Computed values

r2SCAN+rVV10 gives cubic Zn4Te3Se [P-43m, No. 215] (temperature: 300, grain: 50) a lattice thermal conductivity along c at 300 K by the Boltzmann equation in r2SCAN of 13.15 W/(m K) and a share of the lattice thermal conductivity in r2SCAN with dispersion forces at 300 K that is left in grains of 50 nm of 33 %.
r²SCAN predicts that tetragonal PtSn2O6 [P42/mnm, No. 136] (temperature: 300) has a lattice thermal conductivity along c at 300 K by the Boltzmann equation in r2SCAN of 46.34 W/(m K).
r2SCAN+rVV10 gives trigonal Be4GeTe5 [P3m1, No. 156] (temperature: 300) a lattice thermal conductivity along c at 300 K by the Boltzmann equation in r2SCAN of 2.20 W/(m K).
r²SCAN predicts that BeAlAsTe [P3m1] (temperature: 300) has a lattice thermal conductivity along c at 300 K by the Boltzmann equation in r2SCAN of 37.68 W/(m K).
r²SCAN predicts that rhombohedral La2GaAlO6 [R-3, No. 148] (temperature: 300) has a lattice thermal conductivity along c at 300 K by the Boltzmann equation in r2SCAN of 5.62 W/(m K).
r²SCAN predicts that trigonal LaMg2TaN4 [P3121, No. 152] (temperature: 300) has a lattice thermal conductivity along c at 300 K by the Boltzmann equation in r2SCAN of 3.26 W/(m K).
r²SCAN gives TeO3 [R-3c] (temperature: 300, grain: 20) a lattice thermal conductivity along c at 300 K by the Boltzmann equation in r2SCAN of 78.72 W/(m K).
r²SCAN predicts that monoclinic MgAu2O4 [C2/c, No. 15] (temperature: 300) has a lattice thermal conductivity along c at 300 K by the Boltzmann equation in r2SCAN of 7.29 W/(m K).
r²SCAN predicts that rhombohedral Al6WO12 [R-3, No. 148] (temperature: 300) has a lattice thermal conductivity along c at 300 K by the Boltzmann equation in r2SCAN of 14.40 W/(m K).
r²SCAN gives tetragonal ReAlSi [I4mm, No. 107] (temperature: 300) a lattice thermal conductivity along c at 300 K by the Boltzmann equation in r2SCAN of 23.01 W/(m K).
r²SCAN gives CsHgGaTe3 [C2/c] (temperature: 300) a lattice thermal conductivity along c at 300 K by the Boltzmann equation in r2SCAN of 0.16 W/(m K).
r²SCAN predicts that cubic Cs4PbSi3 [P-43n, No. 218] (temperature: 300) has a lattice thermal conductivity along c at 300 K by the Boltzmann equation in r2SCAN of 0.23 W/(m K).
In experiments on BeAl2O4 (olivine, Pnma), the thermal conductivity is 0.23 W/(cm K) (single crystal). r²SCAN predicts that BeAl2O4 [Fd-3m] (temperature: 300) has a lattice thermal conductivity along c at 300 K by the Boltzmann equation in r2SCAN of 35.00 W/(m K).
r²SCAN gives triclinic SmYbHf2Si8C3N11 [P1, No. 1] (temperature: 300) a lattice thermal conductivity along c at 300 K by the Boltzmann equation in r2SCAN of 1.86 W/(m K).
r²SCAN gives rhombohedral ZnAlAsS [R3m, No. 160] (temperature: 300, grain: 20) a lattice thermal conductivity along c at 300 K by the Boltzmann equation in r2SCAN of 17.27 W/(m K).
r²SCAN gives orthorhombic Zn3AlPS3 [Amm2, No. 38] (temperature: 300) a lattice thermal conductivity along c at 300 K by the Boltzmann equation in r2SCAN of 15.72 W/(m K).
r2SCAN+rVV10 predicts that orthorhombic Rb2Tl2PdSn2Te9 [Fmmm, No. 69] (temperature: 300) has a lattice thermal conductivity along c at 300 K by the Boltzmann equation in r2SCAN of 0.63 W/(m K).
r²SCAN gives tetragonal ZnBeO2 [I-42d, No. 122] (temperature: 300) a lattice thermal conductivity along c at 300 K by the Boltzmann equation in r2SCAN of 23.47 W/(m K).
r²SCAN gives CuCoO2 delafossite (temperature: 300) a lattice thermal conductivity along c at 300 K by the Boltzmann equation in r2SCAN of 111.13 W/(m K) and a rise in the lattice thermal conductivity in r2SCAN at 300 K with one isotope of each element of 2.3 %.
r²SCAN gives MgHf(BO3)2 [R-3] (temperature: 300) a lattice thermal conductivity along c at 300 K by the Boltzmann equation in r2SCAN of 7.96 W/(m K).
Experiment gives ZnTe (F-43m) a thermal conductivity of 18 W/(m K) (300 K). r²SCAN predicts that zinc-blende ZnTe (temperature: 300) has a lattice thermal conductivity along c at 300 K by the Boltzmann equation in r2SCAN of 19.07 W/(m K) and a rise in the lattice thermal conductivity in r2SCAN at 300 K with one isotope of each element of 4.3 %.
r2SCAN+rVV10 predicts that tetragonal ZnGa2SiN4 [I-42m, No. 121] (temperature: 300) has a lattice thermal conductivity along c at 300 K by the Boltzmann equation in r2SCAN of 78.55 W/(m K) and a rise in the lattice thermal conductivity in r2SCAN with dispersion forces at 300 K with one isotope of each element of 8.3 %.
r2SCAN+rVV10 predicts that hexagonal BeHfSe2 [P63mc, No. 186] (temperature: 300) has a lattice thermal conductivity along c at 300 K by the Boltzmann equation in r2SCAN of 15.49 W/(m K).
r²SCAN predicts that La2Be2TiO7 [P-421m] (temperature: 300) has a lattice thermal conductivity along c at 300 K by the Boltzmann equation in r2SCAN of 4.90 W/(m K).
r²SCAN predicts that half-Heusler HfIrSb (temperature: 300) has a lattice thermal conductivity along c at 300 K by the Boltzmann equation in r2SCAN of 22.33 W/(m K).
r2SCAN+rVV10 predicts that tetragonal BeGeAs2 [I-42d, No. 122] (temperature: 300) has a lattice thermal conductivity along c at 300 K by the Boltzmann equation in r2SCAN of 45.92 W/(m K) and a rise in the lattice thermal conductivity in r2SCAN with dispersion forces at 300 K with one isotope of each element of 5.6 %.
r²SCAN predicts that BeTa2SiO8 [I-4m2] (temperature: 300) has a lattice thermal conductivity along c at 300 K by the Boltzmann equation in r2SCAN of 12.79 W/(m K).
r²SCAN gives CuBS2 [I-42d] (temperature: 300) a lattice thermal conductivity along c at 300 K by the Boltzmann equation in r2SCAN of 12.95 W/(m K).
r2SCAN+rVV10 predicts that tetragonal CsGaSnTe4 [P4/n, No. 85] (temperature: 300) has a lattice thermal conductivity along c at 300 K by the Boltzmann equation in r2SCAN of 1.09 W/(m K).
r2SCAN+rVV10 predicts that GeOsS [Pmn21] (temperature: 300, grain: 20) has a lattice thermal conductivity along c at 300 K by the Boltzmann equation in r2SCAN of 26.79 W/(m K).
r2SCAN+rVV10 gives orthorhombic PtI2 (platinum diiodide) [Pnnm, No. 58] (temperature: 300) a lattice thermal conductivity along c at 300 K by the Boltzmann equation in r2SCAN of 5.71 W/(m K).
r²SCAN gives AlGePN4 [I212121] (temperature: 300) a lattice thermal conductivity along c at 300 K by the Boltzmann equation in r2SCAN of 75.58 W/(m K).